First-principles data

Task: estimate the PBE result for the neutral point defect Vac_Al (site 3 of 3) in ordered Ga0.5Al0.5P [P3m1, No. 156] (36-atom supercell) (remark: doubtful).
Answer: total spin magnetic moment of the cell 0.924 μ_B

Task: estimate the PBE+D3(BJ) result for a nanosheet of SnPtS2SeTe [Pm, No. 6] (1-layer).
Answer: average nearest-neighbor distance 2.534 Å, distance between the outermost atomic planes 3.276 Å, a 3.754 Å and b-axis lattice constant 12.88 Å

Q: What does r2SCAN+D3(BJ) give for rhombohedral SbI3 [R-3] (remark: doubtful)?
A: The effective mass of electrons is 0.64 mₑ.

Task: estimate the HSE06@PBE result for the (010) surface of YNbO4 [Imm2] (9.9 Å film).
Answer: theoretical bandgap 5.20 eV
In experiments on YNbO4 (C2/c), the optical gap is 4.4 eV (at an unstated temperature, from Tauc plots of transmittance, on a single crystal).

Task: estimate the LDA result for the point defect La_Sr (12-fold site) in n = 2 Ruddlesden–Popper Sr3Ti2O7 (1 out of 6) (remark: doubtful: the moment doesn't fit the electron count, so bands are partly filled on this k-mesh).
Answer: theoretical maximum bandgap in the neighbourhood of the Fermi energy 2.110 eV and theoretical ε(lowest unoccupied) − ε(highest occupied) 0.000 eV
Experimentally, undoped Sr3Ti2O7 (I4/mmm) has a band gap of 3.44 eV (powder, 295 K, diffuse reflectance).

Task: estimate the PBE result for the neutral point defect Vac_Nb (site 2 of 2) in ZrNb3C4 [R-3m, No. 166] (vs. pure elements, 32 atoms/cell) (remark: doubtful: it includes the strain energy of another functional's geometry).
Answer: ΔE_f 4.84 eV

Task: estimate the HSE06@PBE result for BaSiN2(001) surface [Cmce, No. 64] (d_slab = 11.3 Å).
Answer: conduction band minimum below the vacuum level 0.98 eV

Task: estimate the PBE result for Fe2CoNi [P4/mmm, No. 123] (remark: doubtful).
Answer: ⟨v_F⟩ 2.398 10⁵ m/s

Q: What does PBE give for LiAg2Cd(110) surface [Fm-3m, No. 225] (d_slab = 7.0 Å)?
A: The surface energy σ is 0.69 J m-2.

Q: What does r2SCAN give for hexagonal WSi2(0001) surface (d_slab = 4.4 Å)?
A: The E_vac − E_F is 4.31 eV.
Measurements on WSi2 (I4/mmm) find a work function of 4.62 eV.

Task: estimate the MEAM (force field) result for the (001) surface of Fe2Co3 [I4/mmm] (14.2 Å film).
Answer: surface energy σ 2.74 J m-2

Task: estimate the PBE0@PBE result for ordered Hf0.5Zr0.5O2(100) surface [Pmmn, No. 59] (d_slab = 5.4 Å).
Answer: theoretical bandgap 5.06 eV

Q: What does AM05 give for ε-FeSi [P213, No. 198] (remark: doubtful: it includes the strain energy of another functional's geometry)?
A: The formation energy from the elements is -0.69 eV/atom.
As measured, FeSi (P213) has a formation enthalpy of -78.5 kJ/mol (298 K).

Task: estimate the PET-OMat-S+D3(BJ) (machine-learned potential) result for the neutral point defect Sb_S (next to 2 Bi and 1 Sb) in a sheet of BiSb3S3Te3 (vs. pure elements, 20 atoms/cell).
Answer: ΔE_f 1.10 eV

Q: What does PBEsol give for the neutral point defect Vac_Sn in stannite Cu2CdSnSe4 (vs. pure elements, 32 atoms/cell)?
A: The ΔE_f is 2.91 eV.

Task: estimate the LDA result for the (001) surface of TiW2 [Fmmm] (13.3 Å film) (remark: doubtful: it includes the strain energy of another functional's geometry).
Answer: surface energy σ 3.33 J m-2